Calculated properties

phenacite-type germanium nitride, (0001) biaxial strain, ε = +3% by HSE06@PBE -> computed smallest direct gap 2.789 eV
cubic perovskite strontium titanate by PBE0 -> computed smallest direct gap 4.367 eV [expt.: smallest direct gap 3.75 eV (perovskite, ellipsometry)]
ordered Sn₀.₅Ge₀.₅S₀.₂₅Se₀.₇₅ [Pm], [001]–[100] shear strain: +1.5% by LAK -> computed smallest direct gap 1.318 eV
ordered HfSnS₃.₅Se₀.₅ [Cm], uniaxial strain ε = +3% along [001] by DFT-PBE (remark: doubtful: the gap is so narrow that the bands may be crossed or inverted) -> computed smallest direct gap 0.068 eV
CuAu-ordered GaAs₀.₅Sb₀.₅, (001) biaxial strain, ε = +2.4% by DFT-r2SCAN (remark: doubtful: the gap is so narrow that the bands may be crossed or inverted) -> computed smallest direct gap 0.032 eV [expt.: unstrained GaAs0.5Sb0.5 (alloy, F-43m): band gap 0.81 eV]
NaHZnSiO₄ [P2₁2₁2₁], (100) biaxial strain, ε = +1.5% by HSE06@PBE -> computed smallest direct gap 5.388 eV
SnSiO4 [I41md] by PBE+D3(BJ) -> computed smallest direct gap 2.456 eV
Ba₂GaSbO₆ [P4/mmm] by DFT-PBE (remark: doubtful: the gap is so narrow that the bands may be crossed or inverted) -> computed smallest direct gap 0.572 eV
ordered Sc₀.₈Al₀.₁In₀.₁N [P2/m] by DFT (LDA) -> computed smallest direct gap 0.279 eV
TiSi₂O₆ [C2], (001) biaxial strain, ε = -2.4% by PBE0 -> computed smallest direct gap 6.980 eV
KAgBr₂ [P3̄m1], (0001) biaxial strain, ε = -0.75% by DFT-PBE -> computed smallest direct gap 2.382 eV
calcium metavanadate [C2/m], uniaxial strain ε = -1% along [001] by DFT-PBEsol -> computed smallest direct gap 2.803 eV
ordered Mg₀.₂₅Cd₀.₇₅Te [P3m1], uniaxial strain ε = +3% along [112̄0] by HSE06@PBE -> computed smallest direct gap 1.526 eV
ordered Sn₀.₅Ge₀.₅Se [Pmn2₁] by PBE0@PBE -> computed smallest direct gap 1.738 eV
PbBi₂Sb₂Te₇ [P3m1] by vdW-DF-cx -> computed smallest direct gap 0.213 eV
TiSi₅C₆ [P3m1] by DFT-HSE06 -> computed smallest direct gap 2.043 eV
cubic LaAlO3 [Pm-3m], -1% biaxial strain in the (111) plane by HSE03 -> computed smallest direct gap 4.720 eV [expt.: unstrained LaAlO3 (R-3c): band gap 5.6 eV (single crystal, optical measurement)]
ordered In₀.₅Ga₀.₅N [P6̄m2] by DFT-HSE06 -> computed smallest direct gap 1.297 eV [expt.: In0.5Ga0.5N (alloy, wurtzite, P63mc): band gap 1.75 eV (film, 295 K, optical absorption)]
Al3GaAs4 [P-43m] by GW (G0W0 from PBE) -> computed smallest direct gap 1.882 eV [expt.: Ga0.25Al0.75As (alloy, F-43m): smallest direct gap 2.42 eV (300 K, Schottky barrier photoresponse)]
SnBrI, sheet by HSE06@PBE -> computed smallest direct gap 3.329 eV
BaAl₂ZrO₆ [P4/mmm], pressurized to 2.5 GPa by HSE06@PBE -> computed smallest direct gap 4.086 eV
4H-silicon carbide, -3.6% equibiaxial strain in (0001), other strain components zero by GW (G0W0 from PBE) -> computed smallest direct gap 4.209 eV [expt.: unstrained SiC (3C, F-43m): smallest direct gap 6.0 eV (298 K)]
BiSbS₃ [C2/m] by PBE+D3 -> computed smallest direct gap 0.574 eV
ordered Ge₀.₇₅Si₀.₂₅ [P2/m] by DFT-r2SCAN -> computed smallest direct gap 0.310 eV
ordered In₀.₅Al₀.₅N [P3m1] by PBE0 -> computed smallest direct gap 2.652 eV [expt.: In0.5Al0.5N (alloy, wurtzite, P63mc): optical gap 2.56 eV (film, sputtered on sapphire, degenerate n-type 10^20-10^21 cm-3, Burstein-Moss shifted)]
Cs₆OI₄ [R3̄c] by HSE06@PBE -> computed smallest direct gap 3.555 eV
ordered GeS₀.₂₅Se₀.₅Te₀.₂₅ [Pm], uniaxial strain ε = -0.75% along [100] by SCAN -> computed smallest direct gap 0.916 eV
Ga₂B₂N₃As [P6̄m2], lattice parameters set to Al₂B₂N₃As values by DFT (LDA) -> computed smallest direct gap 0.589 eV
Ga₄PN₃ [P4̄3m] by r2SCANh -> computed smallest direct gap 0.621 eV
ordered GaP₀.₇₅As₀.₂₅ [Amm2], pressurized to 3 GPa by PBE0@PBE -> computed smallest direct gap 2.807 eV
CaF2 [Pmc21], +2.25% shear strain between [100] and [010] by GW (G0W0 from PBE) -> computed smallest direct gap 10.37 eV [expt.: unstrained CaF2 (Fm-3m): smallest direct gap 12.1 eV (far-UV reflectance)]
ordered PbZr₀.₅Ti₀.₅O₃ [P4mm], (001) biaxial strain, ε = -3% by DFT-HSE06 -> computed smallest direct gap 3.801 eV